orthorhombic chromium monoboride, +1.6% biaxial strain parallel to (001), zero out-of-plane strain
functional: SevenNet-l3i5 (machine-learned potential)
strain energy per atom: 8.340 meV atom⁻¹
mean in-plane stress σ∥ (positive = tensile): 9.675 GPa

MnZnCl2Br2 (C2/m)
functional: LDA
largest local spin magnetic moment μ_spin: 4.397 μ_B

YMO (YMnO₃) (#167)
functional: PBE
formation energy per atom: -2.6 eV/atom

α-stannous oxide, -0.75% (001) biaxial strain
functional: PBE+D3(BJ)
average DOS within approximately ±0.2 eV of the Fermi level: 0.044 states/eV per atom
strain energy per atom: 1.098 meV atom⁻¹
mean in-plane stress σ∥ (positive = tensile): -1.239 GPa

PtFe₃ (#123)
functional: PBE
remark: doubtful
average vF: 2.534 10⁵ m/s

GeSiO₄ (#65)
functional: PBE
length of lattice vector a: 6.144 Å
lattice parameter b: 6.207 Å
length of lattice vector c: 2.809 Å
crystal density: 5.106 g/cc
average nearest-neighbor distance: 1.829 Å

Ga₃TeSeS, freestanding sheet
functional: PBE0@PBE
calculated direct band gap: 3.229 eV

Mg₂Cu₂S₃Se (#156)
functional: SevenNet-l3i5 (machine-learned potential)
volume per atom: 21 Å3/atom

BeS2 (Cccm), +3% biaxial strain in the (001) plane
functional: PBEsol
reciprocal of the direction-averaged inverse hole effective mass: 0.271 mₑ
strain energy per atom: 12.18 meV atom⁻¹
mean in-plane stress σ∥ (positive = tensile): 2.998 GPa

ScGaAl₂N₄ (#111)
functional: PET-OMAD-S+D3(BJ) (machine-learned potential)
wavenumber of the lowest-lying optical phonon at the Brillouin zone centre (negative if imaginary): 200.9 cm⁻¹

Pt2GeSi (Pmc21), +2.4% uniaxial strain along [001]
functional: PBEsol
maximum first-shell Ge–neighbour separation r_max: 2.971 Å
mean transverse normal strain: -0.810 %

cinnabar HgTe (P3121)
functional: optB88-vdW
compression modulus: 23 GPa
experiment: HgTe (zincblende, F-43m): bulk modulus 42.3 GPa

Ti₂GaAl (#123), +1.5% (001) biaxial strain
functional: MACE-MPA-0 (machine-learned potential)
remark: without LO-TO splitting
top zone-centre optical mode: 287 cm⁻¹

Sn₃V₂O₈, freestanding sheet, +3.6% equibiaxial in-plane strain
functional: HSEsol
calculated direct band gap: 3.163 eV

ZrPdS4 (P2/m), +2.4% biaxial strain in the (100) plane, other dimensions held
functional: rVV10
average nearest-neighbor distance: 2.508 Å
distance from palladium to the closest atom in its first coordination shell: 2.482 Å
maximum first-shell Pd–neighbour separation r_max: 2.500 Å

TiNb₃Co₄ (#123)
functional: PBE
average DOS within approximately ±0.2 eV of the Fermi level: 0.905 states/eV per atom
near-EF spin polarization: 38.78 %
largest local spin magnetic moment μ_spin: 1.316 μ_B

iron (Fe) (#225), in the ferromagnetic phase
functional: r²SCAN+rVV10
remark: doubtful
largest local spin magnetic moment μ_spin: 2.846 μ_B
experiment: Fe (γ (fcc), Fm-3m): ordered moment 0.7 μB (for Fe, approximate, metastable γ-Fe at low temperature)

hafnium diselenide (HfSe₂) (#137), 2 GPa
functional: PBE
volume per atom: 23 Å3/atom

Rb₃CoNiO₄ (#63)
functional: r2SCAN
largest local spin magnetic moment μ_spin: 1.620 μ_B

BiGe2SbS5, sheet, +1.5% biaxial strain in its plane
functional: PW91
remark: doubtful
VBM depth below vacuum: 5.6 eV

3C-silicon carbide, 5 GPa
functional: PW91
volume per atom: 10 Å3/atom
experiment: SiC (F-43m) at ambient pressure: volume 10.35 Å³/atom (diffraction)

FePt₃Si₄ (#146)
functional: SevenNet-l3i5 (machine-learned potential)
wavenumber of the lowest-lying optical phonon at the Brillouin zone centre (negative if imaginary): 71.28 cm⁻¹

Pt₂Ni₂SiGe₃ (#6)
functional: PET-OMat-S (machine-learned potential)
shear modulus (VRH average): 54.61 GPa
E_Hill: 145.4 GPa

hexagonal diamond Si (P63/mmc)
functional: PBE0
calculated direct band gap: 2.493 eV
experiment: Si (Fd-3m): smallest direct gap 3.4 eV (300 K)